Computed values

P$_{4}$Se$_{3}$O$_{4}$ [No. 38] / PBEsol / E$_{form}$: -0.6 eV/atom
BaY$_{2}$O$_{4}$ [No. 227] / SevenNet-l3i5 (machine-learned potential) (remark: without LO-TO splitting) / highest optical phonon frequency at Γ: 533 cm^-1
NaGaIn2I6 [R-3] / PBEsol / calculated E$_{g}$ (direct): 0.820 eV
MgTiRuIr [No. 216], +1% biaxial strain in the (111) plane / PBEsol+DMFT / largest persistent d-electron local moment in the paramagnet: 0.066 μB / highest instantaneous on-site magnetic moment of the d electrons: 1.544 μB / quasiparticle mass renormalisation: 1.098
TaNb2W2Mo [Amm2] / r²SCAN / DOS within ~0.2 eV of E$_{F}$: 0.644 states/eV per atom / ħω_p (directional average): 7.082 eV / directionally averaged resistivity–mean free path product: 7.530 10⁻¹⁶ Ω m²
3R-WSe2 [R3m] / DD-r2SCANH+SOC / calculated E$_{g}$ (direct): 1.743 eV [measured: WSe2 (P63/mmc): smallest direct gap = 1.69 eV (as the energy of the A exciton, extrapolated to 0 K, by reflectance contrast spectroscopy, on a flake 20 nm thick)]
Cs$_{4}$AuCuAs$_{2}$ [No. 12] / MS1 / cell volume per atom: 37 Å3/atom
LaAg$_{2}$Al$_{2}$ [No. 139], at 6 GPa / HSE06 / calculated E$_{gap}$: 0.0 eV
RbCdSbF$_{6}$ [No. 149] / r2SCANh / calculated E$_{g}$ (direct): 5.053 eV
Zr4AuCu [Cmmm] / optPBE-vdW / DOS within ~0.2 eV of E$_{F}$: 0.649 states/eV per atom
GeCu$_{2}$O$_{4}$ [No. 15], +1.2% uniaxial strain along [100] / HSE06 / length of lattice vector a: 7.905 Å / unit-cell edge length b: 7.906 Å / c-axis lattice parameter: 9.779 Å / density: 5.732 g/cm^3 / average nearest-neighbor distance: 1.820 Å / minimum distance from Cu to its nearest neighbors: 1.945 Å
MnP-type VS, +0.5% biaxial strain in the (001) plane / CHGNet 0.3.0 (machine-learned potential) / total energy per atom referenced to zero strain: 0.553 meV per atom / average in-plane stress (tensile positive): 1.153 GPa
La$_{2}$Pd$_{2}$PNO$_{2}$ [No. 99] / PBEsol / cell volume per atom: 17 Å3/atom
Ag$_{4}$SnIn [No. 123] / HSE06 / DOS within ~0.2 eV of E$_{F}$: 0.286 states/eV per atom
CaSnO$_{2}$S [No. 99] / PBEsol / cell volume per atom: 17 Å3/atom
BaMg$_{2}$In$_{2}$ [No. 139], on the lattice of BaMg2Au2 / LDA / lowest optical phonon frequency at Γ (imaginary shown as negative): 89.60 cm^-1
MgZn$_{2}$Ga$_{3}$ [No. 65] / PBEsol / cell volume per atom: 17 Å3/atom
Al$_{2}$WO$_{6}$ [No. 162] / r²SCAN / cell volume per atom: 9 Å3/atom
YAgSeTe [R-3m] / PBE0+SOC / calculated E$_{g}$ (direct): 2.880 eV
Y3SnSb4 [Pm-3m] / r²SCAN / DOS within ~0.4 eV of E$_{F}$: 0.278 states/eV per atom
Ir$_{3}$PtSn$_{8}$ [No. 221] / MACE-MPA-0 (machine-learned potential) / cell volume per atom: 22 Å3/atom
In$_{2}$Al$_{2}$P$_{3}$Sb [No. 160] / r²SCAN / E$_{form}$: -0.4 eV/atom
Pt$_{8}$NiAg [No. 10] / optPBE-vdW / E$_{form}$: 0.0 eV/atom
AgSn4 [Ccce] / mBEEF / DOS within ~0.4 eV of E$_{F}$: 0.440 states/eV per atom